V4Co5Bi5 (I-4)
functional: r2SCAN
mass per unit volume: 10.18 g/cc
average nearest-neighbour interatomic distance: 2.422 Å
lattice parameter a: 9.246 Å
c lattice constant: 5.891 Å
average distance from the Bi site to the atoms in its nearest-neighbour shell: 2.775 Å

FeSbTe (P21/c)
functional: HSE06
average volume per atom: 20 Å³/atom

Se (C2221)
functional: PBEsol+D3(BJ)
theoretical energy band gap: 0.7 eV
measured: Se (P3121): band gap = 1.8 eV (298 K)

Ca2CdPt4Ge3 (P-4m2)
functional: HISS
theoretical energy band gap: 0.0 eV

Ti3MoCo2Si3 (Amm2), (001) plane strained biaxially by +2%
functional: LDA
D(E) averaged from about 0.2 eV below to about 0.2 eV above EF: 0.633 states/eV per atom

TaSn2Pt2Se10 (P-3m1), uniaxial [1-100] strain of -0.8%
functional: r²SCAN+D3(BJ)
D(E) averaged from about 0.4 eV below to about 0.4 eV above EF: 0.191 states/eV per atom
total energy per atom referenced to zero strain: 0.522 meV/atom
uniaxial stress (+ tensile, − compressive): -0.926 GPa

Zr3Ru (Pm-3n)
functional: PBEsol+DMFT
remark: doubtful: differences from other cells or methods may come from unequal k-meshes, smearings or other settings
largest local d moment surviving at long times in the paramagnet: 0.109 μB
largest instantaneous d-electron local moment: 1.553 μB
effective mass enhancement: 1.035

Xe (P63/mmc), at 1.5 GPa
functional: HSE06+D3
theoretical lowest direct band-gap energy E_dir: 7.488 eV
harmonic mean of the directional hole effective masses: 1.206 m₀
measured: Xe (fcc, Fm-3m) at ambient pressure: band gap = 9.3 eV

In3Se4 (R-3m), at 4 GPa
functional: BEEF-vdW
average volume per atom: 25 Å³/atom

H8NC3Cl (P21/c), uniaxial [010] strain of -1.2%
functional: r2SCAN
first-shell H bond distance (max.): 1.096 Å

CoAu3 (I4/mmm)
functional: PBEsol+DMFT
remark: not the ground state
largest local d moment surviving at long times in the paramagnet: 1.833 μB
largest instantaneous d-electron local moment: 1.937 μB

FeRu4In5 (P4/mmm)
functional: PBEsol
formation energy per atom: 0.1 eV/atom

Fe6Ga2N (P4/mmm)
functional: PBEsol
average volume per atom: 11 Å³/atom

Pt7Co4 (P-1)
functional: TM
remark: doubtful: it includes the strain energy of another functional's geometry
formation energy per atom: 0.0 eV/atom

C20H17ClN2O4 (P1), under 4 GPa
functional: HSE06+D3
average volume per atom: 8 Å³/atom
measured: C20H17ClN2O4 (P1) at ambient pressure: volume = 10.29 Å³/atom (296 K, diffraction)

ordered CaCd0.5Zn0.5Se2 (I-42m)
functional: HSE06
theoretical energy band gap: 2.6 eV

ordered Ba0.5Ca0.5NiSi (P4mm)
functional: MACE-MPA-0 (machine-learned potential)
remark: doubtful: it relaxed to a cell whose proportions differ from the given one's by over 8%
lowest zone-centre optic mode frequency (negative when imaginary): 60.23 cm^-1

ordered Sn2ZnS1.5Se1.5 (C2/m), under 3 GPa
functional: r2SCAN
first-shell S bond distance (max.): 2.895 Å
volumetric change: -6.210 %

Co2PtPd (P4/mmm)
functional: EAM (force field)
lowest zone-centre optic mode frequency (negative when imaginary): 57.67 cm^-1

SrPbTe2 (P4/mmm), using the CaPbTe2 cell parameters
functional: SG4
theoretical energy band gap: 0.9 eV

Sc6Ru4FeCo (P4/mmm)
functional: HSE06
remark: doubtful
average volume per atom: 17 Å³/atom

Ca2Ti2SnO8 (C2/m)
functional: LDA+U
average volume per atom: 13 Å³/atom

Sc3RuCoGa4 (P-6), (0001) plane strained biaxially by -1.6%
functional: r2SCAN
out-of-plane strain ε⊥ for the (0001) orientation: 1.951 %

TaNi5 (F-43m)
functional: SevenNet-l3i5 (machine-learned potential)
formation energy per atom: -0.2 eV/atom

CsLi2Br3 (P-4m2)
functional: HSE06
electron band mass: 0.36 m₀

TiVGe2 (Pmm2), (100) plane strained biaxially by -1.5%
functional: r2SCAN
lattice parameter a: 2.996 Å
b-axis length: 4.040 Å
c lattice constant: 4.967 Å
mass per unit volume: 6.741 g/cc
average nearest-neighbour interatomic distance: 2.624 Å
smallest first-neighbour distance of vanadium: 2.611 Å

Mg3TeSe2 (Immm)
functional: WC
average volume per atom: 23 Å³/atom

TiCo5 (Cm), +1.5% biaxial strain in (010), no Poisson relaxation
functional: PBEsol
D(E) averaged from about 0.2 eV below to about 0.2 eV above EF: 0.987 states/eV per atom
spin polarisation near the Fermi level: -29.17 %
maximum atom-resolved spin moment: 1.342 μB
total energy per atom referenced to zero strain: 7.442 meV/atom
avg. in-plane stress (+ = tension): 6.938 GPa

Ti2CrIr2CuGa2 (P-4m2), uniaxial [100] strain of +1%
functional: PBEsol
c lattice constant: 5.989 Å
mass per unit volume: 11.16 g/cc
average nearest-neighbour interatomic distance: 2.590 Å
smallest first-neighbour distance of copper: 2.592 Å
first-shell Cu bond distance (max.): 2.631 Å
mean transverse strain ε_trans: -0.315 %

Ti4N3 (I4/mmm), under 7.5 GPa
functional: SevenNet-0 (machine-learned potential)
average volume per atom: 11 Å³/atom

LaAlS3 (R-3c)
functional: HSE06
theoretical lowest direct band-gap energy E_dir: 2.206 eV

CrTiCl5 (Immm)
functional: r2SCAN
magnetization M: 0.7 μ_B/atom